Calculated properties

Within r2SCAN meta-GGA, stannite Cu2CoSiS4 is found to have an atomic volume of 17.6 Å³ per atom. In experiments on it, the volume is 17.87 Å³/atom (diffraction).